{"compound": "Ni3Cu3Sn2", "space_group": "Pmm2, No. 25", "system": "ε_biax = -0.5% in the (001) plane", "method": "DFT-PBE", "electronic density of states near the Fermi level (within about 0.2 eV) [states/eV per atom]": 0.546, "total energy per atom referenced to zero strain [meV atom⁻¹]": 0.413}
{"compound": "MnCoPdNi", "space_group": "Pmm2, No. 25", "system": "+2% biaxial strain in (010), no Poisson relaxation", "method": "DFT-PBEsol", "electronic density of states near the Fermi level (within about 0.2 eV) [states/eV per atom]": 0.820, "average band velocity magnitude at E_F [10⁵ m/s]": 2.731, "DOS spin polarization near E_F [%]": -53.60, "max. atomic spin moment m_s [μB]": 3.426, "mean in-plane stress σ_∥ (positive = tensile) [GPa]": 7.101}
{"compound": "MnBr2 (manganese bromide)", "space_group": "C2/m, No. 12", "system": "+1.6% biaxial strain in (001), no Poisson relaxation", "method": "rVV10", "remark": "doubtful", "hole effective mass (harmonic mean over directions) [m0]": 1.458}
{"compound": "AuInHf2O6", "space_group": "P4/mmm, No. 123", "method": "DFT-PBE", "formation enthalpy [eV atom⁻¹]": -2.0}
{"compound": "Al2O3 (aluminum oxide)", "space_group": "R3m, No. 160", "method": "DFT-PBE", "formation enthalpy [eV atom⁻¹]": -2.9, "measured": "Al2O3 (corundum, R-3c): formation enthalpy -3.4735 eV/atom (single crystal, 298.15 K, combustion calorimetry)"}
{"compound": "Sr3Ni2As4", "space_group": "C2/c", "method": "DFT-PBE", "max. atomic spin moment m_s [μB]": 0.000}
{"compound": "InAl3SbAs3", "space_group": "Cm, No. 8", "method": "MACE-MPA-0 (machine-learned potential)", "formation enthalpy [eV atom⁻¹]": -0.3}
{"compound": "Co4N", "space_group": "Pm-3m", "method": "DFT-HSE06", "net magnetization [Bohr magnetons per atom]": 1.4}
{"compound": "tetragonal LaC2", "space_group": "I4/mmm", "system": "+0.8% uniaxial strain along [001]", "method": "DFT-PBE", "cell volume per atom [Å³/atom]": 17, "measured": "unstrained LaC2 (I4/mmm): volume 16.95 Å³/atom (diffraction)"}
{"compound": "Zr6CoAlSb", "space_group": "P-62c, No. 190", "method": "DFT-PBE", "remark": "doubtful: it includes the strain energy of another functional's geometry", "formation enthalpy [eV atom⁻¹]": -0.5}
{"compound": "TiSiO4 (titanium orthosilicate)", "space_group": "Cc, No. 9", "method": "DFT-PBEsol", "calculated band gap E_g [eV]": 4.1}
{"compound": "ZnSnS2", "space_group": "P-6m2, No. 187", "system": "pressure: 1 GPa", "method": "DFT (LDA)", "calculated lowest direct band-gap energy E_dir [eV]": 0.285}
{"compound": "MgZn3GeO6", "space_group": "R3m, No. 160", "method": "SevenNet-l3i5 (machine-learned potential)", "remark": "without LO-TO splitting", "highest-frequency Γ mode without LO–TO splitting [cm-1]": 582}
{"compound": "AlW7", "space_group": "P2/m, No. 10", "method": "PET-MAD-S 1.6 (machine-learned potential)", "lowest zone-center optical phonon frequency (negative if imaginary) [cm-1]": 81.44}
{"compound": "InAlPAs", "space_group": "R3m, No. 160", "method": "DFT-PBEsol", "formation enthalpy [eV atom⁻¹]": -0.3}
{"compound": "Sn4S7Se", "space_group": "R3m, No. 160", "method": "DFT-PBEsol", "m_e* [m0]": 0.38}
{"compound": "ScPb2TaO6", "space_group": "Pmm2, No. 25", "method": "DFT-r2SCAN", "formation enthalpy [eV atom⁻¹]": -2.6}
{"compound": "CdZn2S3", "space_group": "P3m1, No. 156", "system": "constrained to the CdZn2Se3 lattice", "method": "SevenNet-l3i5 (machine-learned potential)", "elastic stiffness coefficient c44 [GPa]": 19.60}
{"compound": "NbW3S8", "space_group": "P-6m2", "system": "+2% uniaxial strain along [0001], other dimensions held", "method": "DFT-PBEsol", "calculated band gap E_g [eV]": 0.0}
{"compound": "Fe2PS5", "space_group": "Imma", "method": "DFT-PBEsol", "electronic density of states near the Fermi level (within about 0.4 eV) [states/eV per atom]": 0.701, "DOS spin polarization near E_F [%]": -6.06, "max. atomic spin moment m_s [μB]": 0.863}
{"compound": "MgWO4", "space_group": "Cmcm", "method": "DFT-PBEsol", "formation enthalpy [eV atom⁻¹]": -2.4, "measured": "MgWO4 (P2/c): formation enthalpy -1518 kJ/mol"}
{"compound": "PtNiGe2", "space_group": "Pmn21", "system": "+2% uniaxial strain along [001]", "method": "DFT-PBE", "distance from germanium to the furthest atom in its first coordination sphere [Å]": 2.681, "average strain perpendicular to the loading direction [%]": -0.622}
{"compound": "Pt3PdSi4", "space_group": "Pm, No. 6", "system": "[100] axis strained uniaxially by -1.5%", "method": "DFT-PBEsol", "cell volume per atom [Å³/atom]": 15}
{"compound": "Mo2SSe2Te", "space_group": "P3m1", "system": "+1% biaxial strain in the (0001) plane", "method": "DFT (LDA)", "total energy per atom referenced to zero strain [meV atom⁻¹]": 2.821, "mean in-plane stress σ_∥ (positive = tensile) [GPa]": 2.214}